Formula	Space group	System	Method	Remark	Result	observed
NiBi2	C2/m	+2.4% uniaxial strain along [001], other dimensions held	PET-OMat-S (machine-learned potential)	-	min. optical phonon freq. at Γ (imag. as negative) 53.18 cm^-1	-
Na2MgGeSe4	I-4	at 1 GPa	DD-r2SCANH	-	calculated lowest direct band-gap energy E_dir 3.830 eV	-
TiPtZn	No. 129	-	PBEsol	-	N(E) within ~0.2 eV of EF 0.674 states/eV per atom; direction-averaged ωp 3.190 eV; in-plane Drude plasma frequency 2.968 eV; ωp ∥ c 3.592 eV; ⟨ρλ⟩ (orientational average) 16.69 10⁻¹⁶ Ω m²; product of resistivity and electron mean free path in the ab plane 18.23 10⁻¹⁶ Ω m²	-
PdAu2	No. 12	-	r²SCAN	-	N(E) within ~0.2 eV of EF 0.326 states/eV per atom	-
zinc indium selenide	No. 111	-	LDA	-	Debye temperature ΘD from the average sound velocity 222.1 K	-
ordered In0.5Ga0.5Sb	No. 156	-	PET-MAD-S 1.6 (machine-learned potential)	-	bulk modulus B 44 GPa	-
1T-palladium ditelluride	-	ε_[11-20] = -1%, uniaxial	SevenNet-l3i5 (machine-learned potential)	-	min. optical phonon freq. at Γ (imag. as negative) 71.47 cm^-1	-
ScHfNi	P4/nmm	-	r2SCAN+rVV10	-	volume 19.4 Å3/atom	-
TiAl2	No. 63	lattice fixed to that of MoAl2	HSE06	-	calculated band gap 0.00 eV	-
sodium gallate	No. 160	-	HSE06	-	volume 10.4 Å3/atom	NaGaO2 (Pna21): volume 13.12 Å³/atom (diffraction)
Ta2TiRh9	P-3m1	-	r2SCAN+rVV10	-	formation energy from the elements -0.67 eV atom⁻¹	-
TaTiFe4	No. 216	-	r2SCAN+rVV10	doubtful	volume 13.1 Å3/atom	-
Lu2C3N6	R32	+1.5% biaxial strain in the (10-10) plane	PBEsol	-	ΔE vs. the undeformed cell 3.615 meV atom⁻¹; ⟨σ∥⟩ (tension positive) 2.617 GPa	-
HgZnTe2	P-4m2	-	MACE-MPA-0 (machine-learned potential)	without LO-TO splitting	maximum zone-center phonon frequency (no LO-TO splitting) 163 cm^-1	-
Ga4AlAs4N	No. 1	-	HSE06	doubtful: it includes the strain energy of another functional's geometry	Ga4AlN5–Ga4AlAs5 mixing energy (I-4 endmembers as reference) 97.32 meV atom⁻¹	-
Lu2TaNbSe8	No. 5	-	LDA	-	N(E) within ~0.4 eV of EF 0.132 states/eV per atom	-